Computed values

intermetallic BaLaCd$_{2}$Sn$_{2}$ (P-3m1) by DFT (PBEsol) → volume 29.8 Å³ per atom
SrCaCdAsP (Cmc2$_{1}$) by HSE06 hybrid DFT → volume 25.8 Å³ per atom
zirconium disilicide (Cmcm) by DFT-LDA → density of states within about 0.2 eV of the Fermi level 0.257 states/eV per atom
intermetallic ZrCuIn (F-43m) by HSE06 hybrid DFT → Poisson's ratio (Hill average) 0.260, longitudinal speed of sound in a polycrystal 4.997 km/s, transverse speed of sound in a polycrystal 2.845 km/s, elastic Debye temperature 347.3 K
VRuF$_{6}$ (vanadium ruthenium fluoride) (R-3) by r2SCAN meta-GGA (remark: without LO-TO splitting) → highest zone-center phonon frequency 543 cm⁻¹
LaCo$_{2}$Ga$_{2}$B (lanthanum cobalt gallium boride) (P4/mmm), +1.12% shear strain between [100] and [001] by DFT (PBEsol) → density of states within about 0.2 eV of the Fermi level 0.563 states/eV per atom, spin polarisation near the Fermi level 24.97 %, largest spin moment on one atom 0.647 μB, energy relative to the unstrained cell 0.524 meV/atom, shear stress 1.021 GPa
K2NiF4-type dicalcium silicate, +2.4% uniaxial strain along [110] by DFT (PBEsol) → volume 10.7 Å³ per atom [observed: unstrained Ca2SiO4 (P21/c): volume 14.02 Å³/atom (298 K, diffraction)]
Na$_{2}$SnGeCl$_{6}$ (R3) by HSE06 hybrid DFT → bulk modulus 5 GPa
LaInSiSn (Pmmm) by DFT (PBEsol) → calculated band gap 0.00 eV
TiCoMo (Imma) by PET-OMat-S (machine-learned potential) → bulk modulus 187 GPa
MgCd$_{4}$SeTe$_{4}$ (Imm2) by r2SCAN meta-GGA → volume 33.6 Å³ per atom
GaAlO$_{3}$ (gallium aluminum oxide) (R-3) by DFT (PBEsol) → formation energy -2.51 eV per atom
Ga$_{2}$In$_{2}$As$_{3}$Sb (Fmm2) by DFT (PBEsol) → volume 26.8 Å³ per atom
BeHgS$_{2}$ (beryllium mercury sulfide) (Cm), +0.75% biaxial strain in the (001) plane by DFT (PBEsol) → lowest optical phonon at the zone centre (negative if imaginary) 25.10 cm⁻¹
intermetallic HfZr$_{2}$Cu (P4/mmm) by r2SCAN+D3(BJ) → formation energy -0.08 eV per atom
weberite-type Y$_{3}$TaO$_{7}$ (C222$_{1}$) by HSEsol → calculated smallest direct gap 5.470 eV